Computed values

We ran GGA-PBE on ScLuIn2O6 [P-3m1] and found that its density is 6.631 g cm⁻³, its mean NN distance is 2.142 Å, its cell parameter a is 3.562 Å, its cell length c is 12.44 Å and its average distance from the In site to its 5 nearest neighbors is 2.101 Å. When Cd2SSe [P4/nmm] (1.5 GPa) is calculated with rVV10, the density is 6.308 g cm⁻³, the mean NN distance is 2.735 Å and the average distance from the Cd site to its 3 nearest neighbors is 2.778 Å. When Co7Zr4Ge6 [Im-3m] (-0.5% axial strain in the [001] direction) is calculated with GGA-PBE, the density is 8.254 g cm⁻³, the mean NN distance is 2.516 Å, the shortest Zr–neighbor distance in the first coordination shell is 2.781 Å, the first-shell Zr bond distance (max.) is 2.841 Å and the mean transverse strain ε_trans is 0.158 %. We ran r²SCAN on Ti2LaNaO6 [Fm-3m] and found that its density is 5.046 g cm⁻³, its mean NN distance is 2.098 Å, its cell parameter a is 7.750 Å and its average distance from the Ti site to its 6 nearest neighbors is 1.937 Å. We ran r2SCAN+rVV10 on GaBAs2 [P-6m2] and found that its density is 4.201 g cm⁻³, its mean NN distance is 2.168 Å, its cell parameter a is 3.756 Å, its cell length c is 7.456 Å and its average distance from the As site to its 3 nearest neighbors is 2.168 Å. When PbSi2N4 [Cc] is calculated with GGA-PBE, the density is 6.260 g cm⁻³, the mean NN distance is 1.790 Å, the cell parameter a is 6.717 Å, the b lattice parameter is 10.15 Å, the cell length c is 5.904 Å and the cell angle beta (conventional cell) is 122.7 deg. Experiment gives unstrained Lu2CdS4 (spinel, Fd-3m) a density of 5.91 g/cm³ (calculated from lattice parameters). When Lu2CdS4 [Fd-3m] (-1.6% biaxial strain in the (001) plane) is calculated with r²SCAN, the density is 5.848 g cm⁻³, the mean NN distance is 2.578 Å, the shortest Lu–neighbor distance in the first coordination shell is 2.667 Å, the first-shell Lu bond distance (max.) is 2.685 Å and the ε_⊥ (normal to the (001) plane) is 1.971 %. When HgSn2N2 [P4mm] is calculated with GGA-PBE, the density is 7.349 g cm⁻³, the mean NN distance is 2.254 Å, the cell parameter a is 4.375 Å, the cell length c is 5.502 Å and the average distance from the Sn site to its 4 nearest neighbors is 2.311 Å. We ran r²SCAN on Cd2Ge2S3Te [Pmmm] and found that its density is 5.592 g cm⁻³, its mean NN distance is 2.746 Å, its cell parameter a is 3.948 Å, its b lattice parameter is 5.645 Å, its cell length c is 7.912 Å and its average distance from the Ge site to its 6 nearest neighbors is 2.804 Å. As measured, unstrained CaF2 (fluorite, Fm-3m) has a density of 3.2 g/cm³ (specific gravity). When fluorite CaF2 (biaxial ε_∥ = -1.2%, (001) plane) is calculated with GGA-PBEsol, the density is 3.317 g cm⁻³, the mean NN distance is 2.333 Å, the shortest Ca–neighbor distance in the first coordination shell is 2.333 Å, the first-shell Ca bond distance (max.) is 2.333 Å and the ε_⊥ (normal to the (001) plane) is 0.700 %. As measured, InFeCo2 (Fm-3m) has a = 5.716 Å (diffraction). We ran GGA-PBE on L21 InFeCo2 and found that its density is 8.985 g cm⁻³, its mean NN distance is 2.587 Å, its cell parameter a is 5.975 Å and its average distance from the In site to its 8 nearest neighbors is 2.587 Å. As measured, GaAgTe2 (chalcopyrite, I-42d) has a density of 6.05 g/cm³ (X-ray). When GaAgTe2 [I4/mcm] is calculated with GGA-PBEsol, the density is 7.203 g cm⁻³, the mean NN distance is 2.847 Å, the cell parameter a is 8.386 Å, the cell length c is 5.674 Å and the average distance from the Ag site to its 4 nearest neighbors is 2.847 Å. When TaSi4C5 [P3m1] is calculated with GGA-PBE, the density is 5.202 g cm⁻³, the mean NN distance is 1.922 Å, the cell parameter a is 3.142 Å, the cell length c is 13.19 Å and the average distance from the Ta site to its 4 nearest neighbors is 2.077 Å. As measured, Si (Fd-3m) has a density of 2.3 g/cm³ (298 K, rounded value) and a = 5.42 Å (diamond, 290 K). We ran LDA on diamond cubic Si [Fd-3m] and found that its density is 2.352 g cm⁻³, its mean NN distance is 2.344 Å, its cell parameter a is 5.413 Å and its average distance from the Si site to its 4 nearest neighbors is 2.344 Å. When Li7AgO4 [R-3m] is calculated with GGA-PBEsol, the density is 2.437 g cm⁻³, the mean NN distance is 1.816 Å, the cell parameter a is 5.969 Å, the cell length c is 14.60 Å and the average distance from the Li site to its 2 nearest neighbors is 1.803 Å. In the lab, MgS (Fm-3m) shows a density of 2.7 g/cm³ and a = 5.2 Å (cubic, 298 K). When rock-salt MgS [Fm-3m] is calculated with GGA-PBEsol, the density is 2.694 g cm⁻³, the mean NN distance is 2.590 Å, the cell parameter a is 5.180 Å and the average distance from the Mg site to its 6 nearest neighbors is 2.590 Å. We ran PBE+D3(BJ) on ReTiS4 [P-6m2] and found that its density is 5.684 g cm⁻³, its mean NN distance is 2.404 Å, its cell parameter a is 3.257 Å, its cell length c is 11.52 Å and its average distance from the Ti site to its 6 nearest neighbors is 2.413 Å. As measured, Al3Nb (I4/mmm) has a = 5.43, c = 8.58 Å (TiAl3 type (D0_22), face-centred F4/mmm cell). As measured, Al3Nb (DO22, I4/mmm) has a density of 4.5 g/cm³ (approximate). When Al3Nb [I4/mmm] is calculated with r²SCAN, the density is 4.601 g cm⁻³, the mean NN distance is 2.743 Å, the cell parameter a is 3.880 Å, the cell length c is 16.67 Å and the average distance from the Nb site to its 12 nearest neighbors is 2.813 Å. When TiHfSrCaO6 [F-43m] is calculated with GGA-PBE, the density is 5.771 g cm⁻³, the mean NN distance is 2.145 Å, the cell parameter a is 8.031 Å and the average distance from the Ca site to its 12 nearest neighbors is 2.840 Å. Experiment gives HfSe2 (P-3m1) a density of 7.46 g/cm³ and a = 3.748, c = 6.159 Å (octahedral coordination). We ran PBE+D3(BJ) on 1T-HfSe2 [P-3m1] and found that its density is 7.692 g cm⁻³, its mean NN distance is 2.666 Å, its cell parameter a is 3.713 Å, its cell length c is 6.083 Å and its average distance from the Se site to its 3 nearest neighbors is 2.666 Å. When ZrTaC [R3m] is calculated with GGA-PBEsol, the density is 10.43 g cm⁻³, the mean NN distance is 2.201 Å, the cell parameter a is 3.199 Å, the cell length c is 15.32 Å and the average distance from the Zr site to its 3 nearest neighbors is 2.279 Å. As measured, TaN (Fm-3m) has a density of 15.6 g/cm³ (δ, fcc) and a = 4.33 Å (powder). We ran LDA on rock-salt TaN and found that its density is 15.64 g cm⁻³, its mean NN distance is 2.179 Å, its cell parameter a is 4.359 Å and its average distance from the Ta site to its 6 nearest neighbors is 2.179 Å. When TiMoN [Pmn21] is calculated with GGA-PBE, the density is 7.193 g cm⁻³, the mean NN distance is 2.072 Å, the cell parameter a is 2.966 Å, the b lattice parameter is 5.206 Å, the cell length c is 4.719 Å and the average distance from the Mo site to its 3 nearest neighbors is 2.117 Å. We ran LDA on Ba2ZrSnO6 [Fm-3m] and found that its density is 6.855 g cm⁻³, its mean NN distance is 2.230 Å, its cell parameter a is 8.255 Å and its average distance from the Sn site to its 6 nearest neighbors is 2.057 Å.